Simulation summary

Co2Sn3Pb (#42), pressure: 2 GPa | PET-OMat-S (machine-learned potential) (remark: without LO-TO splitting) | ω_max(Γ) 210 cm-1
YSeO3F (#11), +0.75% uniaxial strain parallel to [100] | DFT-PBEsol (remark: without LO-TO splitting) | ω_max(Γ) 838 cm-1
tin(IV) sulfide (#72) | PET-OMAD-S+D3(BJ) (machine-learned potential) (remark: without LO-TO splitting) | ω_max(Γ) 397 cm-1; vs expt.: SnS2 (P-3m1): highest zone-centre phonon 339 cm⁻¹ (single crystal, room-temperature far-infrared reflectivity)
LuScB2O6 (#148) | PET-OMat-S (machine-learned potential) (remark: without LO-TO splitting) | ω_max(Γ) 1200 cm-1